Simulation summary

titanium orthosilicate (TiSiO4) [P-42_1m, #113] by DFT-PBE → enthalpy of formation -2.73 eV/atom
magnesium metagermanate (MgGeO3) [R-3, #148], on the lattice of MgSiO3 by HSE06@PBE → calculated band gap 6.59 eV; vs experiment: unstrained MgGeO3 (Pbca): optical gap = 5.68 eV (polycrystal, 295 K, diffuse reflectance)
ordered Hf0.5Zr0.5O2 [C2/m, #12], C2/m order with 25% unlike pairs by DFT (r2SCAN) → lattice parameter along the a axis 11.31 angstrom, lattice constant b 3.997 angstrom, unit-cell parameter c 7.996 angstrom, crystal density 6.551 g/cm3, average nearest-neighbor distance ⟨dNN⟩ 2.057 angstrom, β (conventional cell) 110.6 degrees
lithium indium oxide (LiInO2) [P-6m2, #187] by DFT-PBE → lowest optical phonon frequency at Γ (imaginary shown as negative) 172.9 cm-1
Sc2MnO3S [P-6m2, #187] by DFT-PBE → net magnetic moment μ 0.68 Bohr magnetons per atom
Ga3AlP3As [Cm, #8], +3% biaxial strain in the (010) plane, other dimensions held by DFT-PBEsol → calculated band gap 1.01 eV
zinc aluminate spinel [Fd-3m, #227] by DFT-PBEsol → enthalpy of formation -2.74 eV/atom; vs experiment: formation enthalpy = -2067 kJ/mol (cubic)
Tm2Os3Co10 [P4/mbm] by DFT-PBE → lattice parameter along the a axis 8.111 angstrom, unit-cell parameter c 6.390 angstrom